DFT-r2SCAN predicts that LiTi2O3(OH)3 in Cm has a volume of 9 Å³ per atom.
DFT-r2SCAN predicts that silver(II,III) oxide in P2_1/c has a volume of 13 Å³ per atom. In the lab, it shows a volume of 12.84 Å³/atom (diffraction).